First-principles data

r²SCAN+rVV10 run on Pd6TlTe2 (space group I4mm) finished: atomic volume = 18.9 Å³/atom
r²SCAN, for the best-conducting or the mean polarisation run on LiNiIn2 (space group Fm-3m) finished: lowest plasmon energy for the electric field along the most conductive direction or averaged over directions = 11.99 eV
DFT-r2SCAN run on B2 PdIn finished: magnetic moment per atom = 0.00 μ_B/atom
r²SCAN+rVV10 run on Ca2RuH6 (space group Fm-3m) finished: computed band gap = 2.82 eV
r²SCAN+rVV10 run on SnGeBrF3 (space group P2_1) finished: magnetic moment per atom = 0.00 μ_B/atom
a switching path (energies and Berry phases in r²SCAN+rVV10) run on CaHAsO4·2H2O (space group Cc) finished: theoretical polarization switching field = 299.6 MV/cm
DFT-r2SCAN run on Sr2CuZnSi2 (space group P-6m2) finished: magnetic moment per atom = 0.00 μ_B/atom
DFT-HSE06 run on Li2BaGeSe4 (space group I-42m) finished: atomic volume = 25.8 Å³/atom
DFT-r2SCAN run on Cs2W2O7 (space group Cmce) finished: magnetic moment per atom = 0.00 μ_B/atom
DFT-r2SCAN run on BaAuPb2Bi (space group I4mm) finished: magnetic moment per atom = 0.00 μ_B/atom
DFT-r2SCAN run on Tc2Rh (space group Cmcm) finished: magnetic moment per atom = 0.00 μ_B/atom
r²SCAN with independent particles and HSE06's gap, where absorption reaches 1 per μm run on GeS2 (space group Cmc2_1), gap: HSE06, wavelength: 589, thickness: 500 (remark: 0.41 eV above the gap) finished: optical absorption edge taken at α = 1 μm⁻¹ = 2.83 eV
r²SCAN+rVV10 run on LuIrGe (space group Pnma) finished: maximum plasma frequency over all directions = 2.67 eV, plasma frequency spread Δωp (max − min) = 0.67 eV
r²SCAN+rVV10 run on BiO(IO3) (space group Pca21) finished: atomic volume = 14.7 Å³/atom; vs experimental value: volume 14.96 Å³/atom (296 K, diffraction)
DFT-r2SCAN run on CsRb2LuF6 (space group P2_1) finished: E_form = -3.55 eV/atom
DFT-r2SCAN run on Ba2NdSbO6 (space group R-3) finished: E_form = -2.86 eV/atom